formula	symmetry	theory	remark	volume per atom [A^3/atom]	experiment
CoFe$_5$	Cmmm, #65	MEAM (force field)	-	12	-
C	R$\bar{3}$m, #166	rev-vdW-DF2	-	9	C (Fd-3m): volume = 5.67 Å³/atom (303 K, diffraction)
NiPtGe$_2$	Pmn2$_1$, #31	DFT-PBEsol	-	15	-
AlIn$_5$N$_6$	P$\bar{4}$m2, #115	GFN1-xTB (tight binding)	-	16	-
Al$_3$Zn$_2$	P$\bar{1}$, #2	MACE-MPA-0 (machine-learned potential)	doubtful	16	-
Ag2BrCl	P-4m2	DFT (r2SCAN)	-	29	-
Al$_6$Co$_2$CuIr$_3$	P$\bar{3}$m1, #164	MACE-MPA-0 (machine-learned potential)	-	13	-
cubic ZrO$_2$	Fm$\bar{3}$m, #225	DFT (r2SCAN)	-	11	volume = 10.99 Å³/atom (diffraction)
CsHF$_2$	I4/mcm, #140	PBE+D3	-	19	-
VZrCN	P3m1	SevenNet-l3i5 (machine-learned potential)	-	11	-
ordered PbS$_{0.5}$Se$_{0.5}$	R$\bar{3}$m, #166	PET-OMAD-S (machine-learned potential)	-	27	-
Ga$_2$AlIn$_3$N$_6$	Cm, #8	DFT-PBE	-	14	-
LiAgS	F$\bar{4}$3m, #216	PBE+D3	-	17	-
alpha-Zr	P63/mmc	ADP (force field)	-	23	volume = 23.28 Å³/atom (diffraction)
3R-MoS2	R3m	PET-OMat-S+D3(BJ) (machine-learned potential)	-	17	volume = 17.68 Å³/atom (diffraction)
TiTlPSe$_5$	C2/m, #12	DFT-PBE	-	30	-